Computed values

Formula, Space group, System, Functional, Calculated minimum vertical band gap [eV], lab value
SrAl2TiO6, P4/mmm, fixed SrAl2HfO6 cell, DFT-PBEsol, 0.879, -
MgSnPbBr6, P312, at a pressure of 8 GPa, HSE06@PBE, 2.281, -
ordered CdSe0.25Te0.75, R3m, -, DFT-PBEsol, 0.272, -
Ca2TiSnO6, P4/mmm, -, DFT-r2SCAN, 2.940, -
Sc2LaAlO6, R3, -, DFT-HSE06, 5.924, -
BiTaO4, P-4m2, -, revTPSS, 1.384, "BiTaO4 (P-1): band gap 2.77 eV (powder, UV-visible diffuse reflectance)"
ordered Bi2Te1.5Se1.5, -, "two-dimensional (2D) nanosheet, +2.25% equibiaxial in-plane strain", DFT-PBE, 1.102, -
ordered Mg0.25Cd0.25Hg0.5Te, Pmm2, -, HSE06@PBE, 0.981, -
cubic SrTiO3, Pm-3m, +1% biaxial strain in the (111) plane, GW (G₀W₀@LDA), 3.536, "unstrained SrTiO3 (cubic perovskite, Pm-3m): smallest direct gap 3.75 eV (Γ-Γ)"
alpha-quartz GeO2, P3221, at a pressure of 3 GPa, DFT-PBEsol, 3.457, "GeO2 (hexagonal, quartz type, P3121) at ambient pressure: band gap 6.6 eV"
KLaHfO4, P4/nmm, fixed KLaTiO4 cell, DFT-HSE06, 4.910, -
Sr2TiSnO6, Pmm2, at a pressure of 5 GPa, DFT-PBEsol, 2.692, -
Tl2SrGeI6, P4/mmm, at a pressure of 1.5 GPa, HSEsol, 1.751, -
anatase-type ZrO2, -, "biaxially strained by +3% in the (001) plane, cell otherwise fixed", GW (G₀W₀@PBE), 5.537, "unstrained ZrO2 (monoclinic, P21/c): smallest direct gap 5.3 eV (electron energy loss spectroscopy)"
ordered Ge0.25Si0.75O2, Immm, +0.75% (001) biaxial strain, GW (G₀W₀@PBEsol), 6.376, -
Al2BN3, P3m1, -, DFT-HSE06, 5.840, -
calcite-type AlBO3, R-3c, +3% (0001) biaxial strain, GW (G₀W₀@PBE), 8.407, -
rock-salt CsF, Fm-3m, -, PBEsol+D3, 5.757, -
TiSiC2, R3m, "biaxially strained by +2% in the (0001) plane, cell otherwise fixed", HSEsol, 2.233, -
K4ZnAsP, R3m, "+3% strain along the [11-20] axis, no transverse cell relaxation", DFT-PBEsol, 0.850, -
MgCd3SSe3, R3m, +3.6% shear strain between [1-100] and [11-20], DFT-PBEsol, 0.747, -
beta-Si3N4, -, -, DFT-PBEsol, 4.380, "Si3N4 (cubic spinel, Fd-3m): band gap 4.8 eV (powder, soft X-ray absorption and emission spectroscopy)"
SnCdSSe, R3m, -, DFT-r2SCAN, 0.776, -
Ba2LaTaO6, R-3, at 8 GPa, revPBE+SOC, 3.828, -